We ran PBEsol on intermetallic CaTiPd2 (space group P4/mmm) and found that its cell volume per atom is 18 Å³/atom.

We ran LDA on Rb2ZrClI3Br2 (space group Cm) (+3% uniaxial strain parallel to [001]) and found that its cell volume per atom is 34 Å³/atom.

When Ta2NbMoS8 (space group Pmm2) is calculated with rVV10, the cell volume per atom is 20 Å³/atom.

We ran LDA on Zr4CN3 (space group Pmmm) and found that its cell volume per atom is 12 Å³/atom.

We ran PET-MAD-S 1.6 (machine-learned potential) on copper lead arsenide (CuPb2As3) (space group Cc) and found that its cell volume per atom is 28 Å³/atom.

We ran vdW-DF2 on Ti2NbZn (space group I4/mmm) and found that its cell volume per atom is 17 Å³/atom.

We ran r2SCAN-L on kotulskite (PdTe) (space group P63/mmc) and found that its cell volume per atom is 22 Å³/atom. Experimentally, it has a volume of 21.17 Å³/atom (diffraction).

We ran SevenNet-0 (machine-learned potential) on ordered ZnS0.4Se0.2Te0.4 (space group Cm) ((001) biaxial strain, ε = -2%) and found that its cell volume per atom is 24 Å³/atom.